Computed values

crystal  space group  case  observed  method  remark  result
AgGaS2  P3m1  ε = +3% along [11-20], all other strain components zero  -  HISS  doubtful: the cells may differ in a second way, such as a distortion that only some of them made, so their differences needn't come from the stated change  me* 0.43 m₀
B3Al5As3Sb5  R3m  -  -  hybrid DFT (HSE06)  doubtful: it includes the strain energy of another functional's geometry  ΔEf 0.02 eV/atom
RhCuAl4  C2/m  -  -  DFT-PBEsol  -  theoretical E_gap 0.00 eV
Zr3Te2Se  R32  -  -  PET-OMat-S (machine-learned potential)  -  ΔEf -1.02 eV/atom
Fe5Zn2Si  Cmmm  -  -  PET-OMat-S (machine-learned potential)  not the ground state  cell volume per atom 12.0 Å^3/atom
TaRh2Al  P4/mmm  -  -  hybrid DFT (HSE06)  without LO-TO splitting  highest Γ-point phonon frequency 347 cm-1
C10H2I2O2S2  P21/c  -  volume 16.37 Å³/atom (93 K, diffraction)  r2SCAN+D4  -  cell volume per atom 16.3 Å^3/atom
Na2ScSbS4  P2/m  -  -  rMS-RPBEl  -  ΔEf -1.17 eV/atom
CaZnO2  Pmmn  +2.4% biaxial (001) strain at constant perpendicular cell length  -  vdW-DF2  -  me* 0.32 m₀
Zr6AlGaP  P-6  -  -  MACE-MPA-0 (machine-learned potential)  -  ΔEf -0.67 eV/atom
AlIr2Cu21  P2/m  -  -  hybrid DFT (HSE06)  -  theoretical E_gap 0.00 eV
SrGeF6  R-3  -  -  BLYP  doubtful: it includes the strain energy of another functional's geometry  ΔEf -3.09 eV/atom
C4H4Cl2HgN2O  P21/c  under 3 GPa  -  r2SCAN+rVV10  doubtful  orientationally averaged effective hole mass (harmonic average) 7.095 m₀
Co4PtNiAl2  Cmmm  -  -  DFT-PBEsol  -  ΔEf -0.29 eV/atom
C14H12Br4  P-1  -  -  rVV10  doubtful  orientationally averaged effective hole mass (harmonic average) 1.631 m₀
Mo4Te5S3  Cm  [001]–[010] shear strain: +3%  -  rVV10  -  ΔE vs. the undeformed cell 3.433 meV per atom; tangential stress 1.550 GPa